- Mg₂GeO₄ (magnesium orthogermanate) (Pnma, #62), ion: Cu, by: interstitial, directions: 1: r2SCAN (on a learned potential's structures, which DFT didn't relax again where its forces were small, with any size correction from that potential's own relaxations) Em (Cu_i, lowest-barrier path) 0.98 eV
- TiZnGd₂O₆ (P2₁/c, #14): r2SCAN+U+rVV10 incompressibility 188 GPa
- Mg₂Si₂As₃P (C2, #5): DFT-r2SCAN E_form -0.45 eV/atom
- HfFe₈Se₁₅ (P1, #1): DFT-r2SCAN E_form -0.33 eV/atom
- TiB (Pnma), (210) surface: DFT-r2SCAN surface energy γ 2.88 J/m2
- Nb₃CuO₈ (P2₁/c, #14): DFT-PBEsol volume 11.4 Å^3/atom; vs expt.: volume = 11.67 Å³/atom (diffraction)
- zinc blende cadmium selenide: DFT-HSE06 calculated bandgap energy 1.52 eV; vs expt.: band gap = 1.7 eV (zincblende, 300 K)
- B33 PtHf(110) slab (Cmcm, #63): DFT-r2SCAN work function Φ 4.41 eV